DFT results

ScGa2Al2N5 in R3m, at 5 GPa
functional: SCAN
hole mass (harmonic mean over directions): 0.661 m_e

NaLiNb2O6 in R3, No. 146
functional: PBE
remark: without LO-TO splitting
top optical phonon: 873 cm⁻¹

LiMn3Co4O12 in Im-3, No. 204
functional: PBE+U
lattice constant a: 7.269 Å

InAl3Sb4 in Pmm2, -2.25% biaxial strain in the (100) plane
functional: PBEsol
computed smallest direct gap: 0.743 eV

Ta2Re2SeTe7 in P3m1, No. 156, pressurized to 1.5 GPa
functional: r²SCAN+rVV10
lattice constant a: 3.609 Å
lattice constant c: 26.55 Å
density: 9.462 g/cm³
mean distance to the nearest neighbour: 2.702 Å
shortest distance from Se to its first shell of neighbours: 2.535 Å
longest distance from Se to its first shell of neighbours: 2.535 Å

gallium nitride in Fmm2, No. 42
functional: rev-vdW-DF2
remark: doubtful
lowest optical phonon at the zone centre (negative if imaginary): 27.57 cm⁻¹

corundum-type In2O3 in R-3c, +2% biaxial strain in the (0001) plane
functional: PBE
lattice constant a: 5.692 Å
lattice constant c: 14.48 Å
density: 6.806 g/cm³
mean distance to the nearest neighbour: 2.180 Å
shortest distance from In to its first shell of neighbours: 2.180 Å
longest distance from In to its first shell of neighbours: 2.306 Å
lab value: unstrained In2O3 (R-3c): a = 5.487, c = 14.51 Å (diffraction); unstrained In2O3 (hexagonal, R-3c): density = 7.311 g/cm³

Sr2Ag2CTe in P-6m2, No. 187
functional: LAK
remark: doubtful: it includes the strain energy of another functional's geometry
energy of formation: 0.1 eV per atom

GaLuO3 in Imm2, No. 44
functional: MACE-MPA-0+D3(BJ) (machine-learned potential)
lowest optical phonon at the zone centre (negative if imaginary): -96.77 cm⁻¹

Al2NP in P-6m2, No. 187
functional: LDA
volume: 16 Å³ per atom

TiAl3-type TaGa3, (001) biaxial strain, ε = +2%
functional: MS2
density of states within about 0.2 eV of the Fermi level: 0.219 states/eV per atom

Zn6S5Se in P-4m2, No. 115
functional: PBEsol
bulk modulus: 76 GPa

MgCu2O4 in I41/a, No. 88, pressurized to 3 GPa
functional: PBE
volume: 10 Å³ per atom

Sc2Ge2S5, sheet
functional: HSE06
electron affinity: 4.8 eV

Zr3Fe4Sb2 in P-62m, No. 189, uniaxial strain ∥ [11-20]: +3%
functional: PBEsol
energy relative to the unstrained cell: 6.869 meV/atom
uniaxial stress, positive in tension: 4.558 GPa

Al2AsSb in P-4m2, No. 115, uniaxial strain ∥ [110]: -2%
functional: PBEsol
lattice constant a: 4.157 Å
lattice constant c: 5.959 Å
density: 4.044 g/cm³
mean distance to the nearest neighbour: 2.526 Å
shortest distance from Sb to its first shell of neighbours: 2.623 Å
longest distance from Sb to its first shell of neighbours: 2.623 Å

Nb2N3 in P-3m1, No. 164
functional: PBEsol
remark: without LO-TO splitting
top optical phonon: 1099 cm⁻¹

Al2PSb in R3m, No. 160, pressurized to 4 GPa
functional: GW (G0W0@PBEsol)
computed smallest direct gap: 1.283 eV

ScAlN2 in P4/mmm, No. 123
functional: PBEsol
remark: without LO-TO splitting
top optical phonon: 630 cm⁻¹

LiMg2Tl in Fm-3m, No. 225
functional: PBE
volume: 22 Å³ per atom
lab value: volume = 19.97 Å³/atom (diffraction)

Zn2SnSiO6 in R3, No. 146, (0001) biaxial strain, ε = +2.4%
functional: PBEsol
hole mass (harmonic mean over directions): 2.748 m_e
energy relative to the unstrained cell: 14.69 meV/atom
mean in-plane stress, positive in tension: 9.681 GPa

manganese silicon nitride in Pna21, No. 33
functional: r2SCAN
volume: 11 Å³ per atom
lab value: volume = 10.89 Å³/atom (diffraction)

Ti3V2N5 in Immm, No. 71, uniaxial strain ∥ [100]: -0.5%
functional: r2SCAN
computed band gap: 0.0 eV

silica in Cc, No. 9
functional: PBEsol
volume: 16 Å³ per atom
lab value: volume = 14.74 Å³/atom (diffraction)